Calculated properties

Formula & Symmetry & System & Theory & Smallest vertical quasi-particle gap at the G₀W₀ level with an r²SCAN reference [eV] & Difference between the direct and fundamental band gaps (G0W0 from r2SCAN) [eV] & observed \\
\hline
HF & Cmc21 & - & G₀W₀@r2SCAN & 14.10 & 0.14 & - \\
NbLi2OF5 & Cm, no. 8 & - & G₀W₀@r2SCAN & 8.02 & 0.00 & - \\
In4Hg2SeS7 & R3m, no. 160 & start: r²SCAN & G₀W₀@r2SCAN & 1.40 & 0.11 & - \\
CdSiP2 & Pca21 & start: r²SCAN & G₀W₀@r2SCAN & 2.36 & 0.00 & CdSiP2 (chalcopyrite, I-42d): smallest direct gap = 2.71 eV (90 K, thermoreflectance) \\
Zr2NaSe3Br3 & P31m, no. 157 & - & G₀W₀@r2SCAN & 3.62 & 0.06 & - \\
LiB13C2 & Imma, no. 74 & - & G₀W₀@r2SCAN & 3.91 & 0.24 & - \\
TlClO3 & R3m, no. 160 & start: r²SCAN & G₀W₀@r2SCAN & 7.03 & 0.02 & - \\
Rh2MgO4 & P2/m, no. 10 & - & G₀W₀@r2SCAN & 2.08 & 0.06 & - \\
SrHF & Pnma, no. 62 & start: r²SCAN & G₀W₀@r2SCAN & 7.53 & 0.19 & - \\
K4Po3 & R-3m, no. 166 & start: r²SCAN & G₀W₀@r2SCAN & 2.19 & 0.00 & - \\
GaBaH5 & F-43m, no. 216 & start: r²SCAN & G₀W₀@r2SCAN & 4.40 & 0.09 & - \\
ScOBr & Pmmn, no. 59 & - & G₀W₀@r2SCAN & 6.31 & 0.00 & - \\
TlPdZrLi & F-43m, no. 216 & start: r²SCAN & G₀W₀@r2SCAN & 1.52 & 0.73 & - \\
Zn3ScGaO6 & R3m & - & G₀W₀@r2SCAN & 3.89 & 0.00 & - \\
ScPS4 & P4/nbm, no. 125 & - & G₀W₀@r2SCAN & 2.61 & 0.15 & - \\
Ag2NaHS2 & P3m1, no. 156 & start: r²SCAN & G₀W₀@r2SCAN & 1.47 & 0.00 & - \\
Ra2IBrF2 & P4mm, no. 99 & start: r²SCAN & G₀W₀@r2SCAN & 6.85 & 0.00 & - \\
SrCaAs2 & P-62m & - & G₀W₀@r2SCAN & 1.88 & 0.84 & - \\
3R-RhAgO2 & - & - & G₀W₀@r2SCAN & 1.65 & 0.19 & - \\
In2Zn2N3F & P-4m2, no. 115 & start: r²SCAN & G₀W₀@r2SCAN & 1.31 & 0.00 & - \\
Ba2YTaO6 & Fm-3m & start: r²SCAN & G₀W₀@r2SCAN & 5.49 & 0.00 & band gap = 4.6 eV (powder, diffuse reflectance) \\
SrLiP & P6_3/mmc, no. 194 & start: r²SCAN & G₀W₀@r2SCAN & 2.61 & 0.09 & - \\
Al2CaP2 & P6_3/mmc, no. 194 & start: r²SCAN & G₀W₀@r2SCAN & 2.72 & 1.49 & - \\
SrNaAsTe3 & P1, no. 1 & - & G₀W₀@r2SCAN & 2.41 & 0.22 & - \\